Computed values

According to r2SCAN+U, alpha-chromium(III) phosphate has a largest atomic moment of 2.44 μB, a magnetisation of 0.00 T and a lead of parallel spins over the best other order of -7 meV per magnetic atom. Experimentally, CrPO4 (Cmcm) has an ordered moment of 2.55 μB (for Cr, give or take 0.1, at 5 K, by neutron diffraction, on a powder). At the r2SCAN level, RuMgLaBaO₆ (R3) shows a largest atomic moment of 1.53 μB, a magnetisation of 0.00 T and a lead of parallel spins over the best other order of -32 meV per magnetic atom. At the r2SCAN level, Au₈Ni₄La (I4/mmm) (remark: the magnetic order is undecided) shows a largest atomic moment of 0.55 μB, a magnetisation of 0.00 T, a size of the spin polarisation at Fermi level of 0.00 % and a lead of parallel spins over the best other order of -2 meV per magnetic atom. At the r2SCAN+U level, Mg2Mn3O8 (P63mc) shows a largest atomic moment of 2.61 μB, a magnetisation of 0.79 T and a lead of parallel spins over the best other order of 1 meV per magnetic atom. At the r2SCAN+U level, hexagonal InFeO₃ shows a largest atomic moment of 3.84 μB, a magnetisation of 0.00 T and a lead of parallel spins over the best other order of -190 meV per magnetic atom. According to r2SCAN, Fe₂LaSr₂O₇ (Cmme) has a largest atomic moment of 3.47 μB, a magnetisation of 0.00 T, a size of the spin polarisation at Fermi level of 0.00 % and a lead of parallel spins over the best other order of -16 meV per magnetic atom. At the r2SCAN+U level, WSc₃O₇ (C222₁) shows a largest atomic moment of 0.40 μB, a magnetisation of 0.00 T and a lead of parallel spins over the best other order of -1 meV per magnetic atom. According to r2SCAN, Fe₂DyGe₂ (I4/mmm) (remark: 4f moments left out) has a largest atomic moment of 2.76 μB, a magnetisation of 0.74 T, a size of the spin polarisation at Fermi level of 4 % and a lead of parallel spins over the best other order of 33 meV per magnetic atom. When it is measured, the saturation moment per atom is 2.04 μB (in a saturating field, along c, 2 K, SQUID magnetisation at 55 kOe). At the r2SCAN level, Gd3NbO7 (Cmcm) (remark: the magnetic order is undecided) shows a largest atomic moment of 6.87 μB, a magnetisation of 0.00 T and a lead of parallel spins over the best other order of -3 meV per magnetic atom. At the r2SCAN level, pyrochlore Mn₂Y₂O₇ (remark: the magnetic order is undecided) shows a largest atomic moment of 2.59 μB, a magnetisation of 0.58 T and a lead of parallel spins over the best other order of 1 meV per magnetic atom. Measurements on it find a saturation moment per atom of 0.4818 μB (powder, 5 K, magnetization versus field). According to r2SCAN+rVV10, GdCa₂O₃ (P-3m1) has a largest atomic moment of 6.95 μB, a magnetisation of 0.00 T, a size of the spin polarisation at Fermi level of 0.00 % and a lead of parallel spins over the best other order of -34 meV per magnetic atom. According to r2SCAN, UThC₂ (R-3m) (remark: the magnetic order is undecided) has a largest atomic moment of 0.33 μB, a magnetisation of 0.00 T, a size of the spin polarisation at Fermi level of 0.00 % and a lead of parallel spins over the best other order of -3 meV per magnetic atom. According to r2SCAN+U, ZnCrP2O7 (P21/c) (remark: the magnetic order is undecided) has a largest atomic moment of 3.12 μB, a magnetisation of 0.00 T and a lead of parallel spins over the best other order of 0.0 meV per magnetic atom. According to r2SCAN, In₅Pu (Cmmm) has a largest atomic moment of 5.38 μB, a magnetisation of 0.00 T, a size of the spin polarisation at Fermi level of 0.00 % and a lead of parallel spins over the best other order of -46 meV per magnetic atom. According to r2SCAN, SnPd₂Pa₂ (Cmmm) has a largest atomic moment of 0.74 μB, a magnetisation of 0.00 T, a size of the spin polarisation at Fermi level of 0.00 % and a lead of parallel spins over the best other order of -65 meV per magnetic atom. According to r2SCAN, In₂Co₂₁B₆ (Fm-3m) has a largest atomic moment of 2.14 μB, a magnetisation of 1.15 T, a size of the spin polarisation at Fermi level of 50 % and a lead of parallel spins over the best other order of 36 meV per magnetic atom. According to r2SCAN, Hf₂NiN₂ (P-3m1) (remark: the magnetic order is undecided) has a largest atomic moment of 0.26 μB, a magnetisation of 0.00 T, a size of the spin polarisation at Fermi level of 0.00 % and a lead of parallel spins over the best other order of -3 meV per magnetic atom. According to r2SCAN+U, CoSm₂BaO₅ (Immm) (remark: 4f moments left out) has a largest atomic moment of 2.46 μB, a magnetisation of 0.00 T and a lead of parallel spins over the best other order of -54 meV per magnetic atom. According to r2SCAN+U, Fe₂MgCu₃O₈ (C2/m) has a largest atomic moment of 3.70 μB, a magnetisation of 0.41 T, a size of the spin polarisation at Fermi level of 100 % and a lead of parallel spins over the best other order of -193 meV per magnetic atom. According to r2SCAN, Cu₇Nb₆ (R-3m) has a largest atomic moment of 0.67 μB, a magnetisation of 0.14 T, a size of the spin polarisation at Fermi level of 3 % and a lead of parallel spins over the best other order of 33 meV per magnetic atom. According to r2SCAN, Ni3Cu4Zn (C2/m) (remark: the magnetic order is undecided) has a largest atomic moment of 0.30 μB, a magnetisation of 0.00 T, a size of the spin polarisation at Fermi level of 0.00 % and a lead of parallel spins over the best other order of -1 meV per magnetic atom. At the r2SCAN level, GaCo₂Ge (Fm-3m) shows a largest atomic moment of 0.83 μB, a magnetisation of 0.36 T, a size of the spin polarisation at Fermi level of 27 % and a lead of parallel spins over the best other order of 50 meV per magnetic atom. At the r2SCAN+rVV10 level, ScTbTe (P4/nmm) (remark: 4f moments left out; the magnetic order is undecided) shows a largest atomic moment of 0.47 μB, a magnetisation of 0.00 T, a size of the spin polarisation at Fermi level of 0.00 % and a lead of parallel spins over the best other order of -2 meV per magnetic atom. According to r2SCAN, Gd₄Na₅Si₄O₁₆F (I-4) (remark: the magnetic order is undecided) has a largest atomic moment of 6.87 μB, a magnetisation of 0.00 T and a lead of parallel spins over the best other order of -1 meV per magnetic atom. According to r2SCAN, SrDy3Mn4Si4 (P4mm) (remark: 4f moments left out) has a largest atomic moment of 3.58 μB, a magnetisation of 0.00 T, a size of the spin polarisation at Fermi level of 0.00 % and a lead of parallel spins over the best other order of -175 meV per magnetic atom. According to r2SCAN, GaZnCo₂ (I4/mmm) has a largest atomic moment of 1.16 μB, a magnetisation of 0.00 T, a size of the spin polarisation at Fermi level of 0.00 % and a lead of parallel spins over the best other order of -31 meV per magnetic atom. According to r2SCAN, Ti₂Sr₂As₂OF₂ (I4/mmm) has a largest atomic moment of 0.46 μB, a magnetisation of 0.00 T and a lead of parallel spins over the best other order of -25 meV per magnetic atom. At the r2SCAN level, TiNb4C4 (I4/m) (remark: the magnetic order is undecided) shows a largest atomic moment of 0.15 μB, a magnetisation of 0.00 T, a size of the spin polarisation at Fermi level of 0.00 % and a lead of parallel spins over the best other order of -2 meV per magnetic atom. At the r2SCANh level, Mo₃Ba₂O₁₀ (C2/m) shows a largest atomic moment of 0.24 μB and a magnetisation of 0.00 T. At the r2SCAN level, MnAl2O4 (Imma) shows a largest atomic moment of 4.09 μB, a magnetisation of 0.00 T and a lead of parallel spins over the best other order of -80 meV per magnetic atom. In the lab, MnAl2O4 (spinel, Fd-3m) shows an ordered moment of 3.58 μB (for Mn, 4.2 K, tetrahedral site, inversion 0.042, not corrected for inversion, neutron diffraction). According to r2SCAN, BiAu₅K₁₂ (Immm) (remark: the magnetic order is undecided) has a largest atomic moment of 0.07 μB, a magnetisation of 0.02 T and a size of the spin polarisation at Fermi level of 29 %. According to r2SCAN+rVV10, Ce3SbAs2 (Immm) (remark: the magnetic order is undecided) has a largest atomic moment of 0.97 μB, a magnetisation of 0.00 T, a size of the spin polarisation at Fermi level of 0.00 % and a lead of parallel spins over the best other order of -1 meV per magnetic atom.